Simulation summary

When tetragonal AlC2LiN4 (I-42d, No. 122) is calculated with r2SCAN, of the electrons alone, the birefringence magnitude is 0.462 and the refractive index (RI) is 1.688. We ran r2SCAN, of the electrons alone, at long wavelengths on tetragonal AlCsGeSe4 (I-4, No. 82) and found that its birefringence magnitude is 0.245 and its refractive index (RI) is 2.101. We ran r2SCAN, of the electrons alone, at long wavelengths on monoclinic Cl2I3Sc (C2/c, No. 15) and found that its birefringence magnitude is 0.468 and its refractive index (RI) is 2.071. When monoclinic BiSbSe2Te (P21/m, No. 11) is calculated with r2SCAN, of the electrons alone, at long wavelengths, the birefringence magnitude is 1.253 and the refractive index (RI) is 4.593. When trigonal MoSe2 (P31m, No. 157) is calculated with r2SCAN, of the electrons alone, at long wavelengths, the birefringence magnitude is 1.848 and the refractive index (RI) is 4.259. When MoSe2 (2H, P63/mmc) is measured, the refractive index is 4.83 (at 750 nm, Kramers-Kronig reflectivity). When MoSe2 (layered, uniaxial, P63/mmc) is measured, the size of the birefringence is 1.44 (at 1550 nm, optically negative, spectroscopic ellipsometry). We ran r2SCAN, of the electrons alone on rhombohedral perovskite HgO3Ti (R3c, No. 161) and found that its birefringence magnitude is 0.209 and its refractive index (RI) is 2.657. When monoclinic O2Si (Cc, No. 9) is calculated with r2SCAN, of the electrons alone, at long wavelengths, the birefringence magnitude is 0.004 and the refractive index (RI) is 1.481. Experiment gives it a size of the birefringence of 0.004 (tridymite (monoclinic), at 589 nm) and a refractive index of 1.47 (tridymite, at 589 nm, average over directions). When MgIn2Se4 (P-1) is calculated with r2SCAN, of the electrons alone, at long wavelengths, the birefringence magnitude is 0.063 and the refractive index (RI) is 2.500. When Cd3Si6P8 (P4332) is calculated with r2SCAN, of the electrons alone, at long wavelengths, the birefringence magnitude is 0.000 and the refractive index (RI) is 3.120. We ran r2SCAN, of the electrons alone, at long wavelengths on trigonal K2Mg2O7Si2 (P-31m, No. 162) and found that its birefringence magnitude is 0.018 and its refractive index (RI) is 1.673. We ran HSE06, of the electrons alone, at long wavelengths on monoclinic F8Hg2LiTa (C2/c, No. 15) and found that its birefringence magnitude is 0.216 and its refractive index (RI) is 1.537. We ran r2SCAN, of the electrons alone, at long wavelengths on rhombohedral Ba4PtSe3 (R-3m, No. 166) and found that its birefringence magnitude is 0.005 and its refractive index (RI) is 2.384. We ran HSE06, of the electrons alone, at long wavelengths on monoclinic C2LiN4Sc (C2/m, No. 12) and found that its birefringence magnitude is 0.703 and its refractive index (RI) is 1.958. We ran r2SCAN, of the electrons alone, at long wavelengths on elpasolite Cl6Cs2LiY and found that its birefringence magnitude is 0.000 and its refractive index (RI) is 1.693. Measurements on it find a refractive index of 1.81 (at 305 nm). When orthorhombic PbS (Cmcm, No. 63) is calculated with r2SCAN, of the electrons alone, at long wavelengths, the birefringence magnitude is 0.662 and the refractive index (RI) is 3.480. Experiment gives PbS (Fm-3m) a refractive index of 4.2 (at 1900 nm, 298 K). We ran r2SCAN, of the electrons alone, at long wavelengths on tetragonal Cu2NaNbS4 (P-42m, No. 111) and found that its birefringence magnitude is 0.557 and its refractive index (RI) is 2.193. We ran r2SCAN, of the electrons alone, at long wavelengths on monoclinic AsO4Sb (P21/m, No. 11) and found that its birefringence magnitude is 0.254 and its refractive index (RI) is 1.979. When orthorhombic Cu3K3P2 (Cmcm, No. 63) is calculated with r2SCAN, of the electrons alone, at long wavelengths, the birefringence magnitude is 0.304 and the refractive index (RI) is 2.529. When trigonal GeMgSnTe3 (P3m1, No. 156) is calculated with r2SCAN, of the electrons alone, at long wavelengths, the birefringence magnitude is 0.501 and the refractive index (RI) is 4.860. When ZnIr2Te4 (Fd-3m) is calculated with r2SCAN, of the electrons alone, at long wavelengths, the birefringence magnitude is 0.000 and the refractive index (RI) is 3.853. When TaOI3 (C2/m) is calculated with r2SCAN, of the electrons alone, at long wavelengths, the birefringence magnitude is 0.045 and the refractive index (RI) is 2.479. We ran r2SCAN, of the electrons alone, at long wavelengths on anti-Ruddlesden-Popper Ca4OSb2 (I4/mmm, No. 139) and found that its birefringence magnitude is 0.104 and its refractive index (RI) is 2.777. We ran r2SCAN, of the electrons alone, at long wavelengths on monoclinic S2SbTl (C2/c, No. 15) and found that its birefringence magnitude is 0.655 and its refractive index (RI) is 3.030. When cubic BrITl2 (Fm-3m, No. 225) is calculated with r2SCAN, of the electrons alone, the birefringence magnitude is 0.000 and the refractive index (RI) is 2.469. In the lab, BrITl2 (phase not stated) shows a refractive index of 2.567 (at 589 nm). We ran r2SCAN, of the electrons alone, at long wavelengths on Ba2YTaO6 (Fm-3m) and found that its birefringence magnitude is 0.000 and its refractive index (RI) is 2.070. We ran r2SCAN, of the electrons alone, at long wavelengths on orthorhombic K2Te2Zn (Ibam, No. 72) and found that its birefringence magnitude is 0.221 and its refractive index (RI) is 2.130. When hexagonal LiPZn (P63mc, No. 186) is calculated with r2SCAN, of the electrons alone, at long wavelengths, the birefringence magnitude is 0.103 and the refractive index (RI) is 3.139. We ran r2SCAN, of the electrons alone, at long wavelengths on monoclinic BaO3Te (P21/m, No. 11) and found that its birefringence magnitude is 0.166 and its refractive index (RI) is 1.929. When orthorhombic BBe2F2LiO3 (Ccc2, No. 37) is calculated with r2SCAN, of the electrons alone, at long wavelengths, the birefringence magnitude is 0.096 and the refractive index (RI) is 1.366. We ran r2SCAN, of the electrons alone, at long wavelengths on BeSiF6 (R-3) and found that its birefringence magnitude is 0.002 and its refractive index (RI) is 1.446. We ran HSE06, of the electrons alone, at long wavelengths on monoclinic Hg2O8Te2W (C2/c, No. 15) and found that its birefringence magnitude is 0.318 and its refractive index (RI) is 1.831. We ran r2SCAN, of the electrons alone, at long wavelengths on monoclinic FO7Ta3 (P2/c, No. 13) and found that its birefringence magnitude is 0.381 and its refractive index (RI) is 2.240.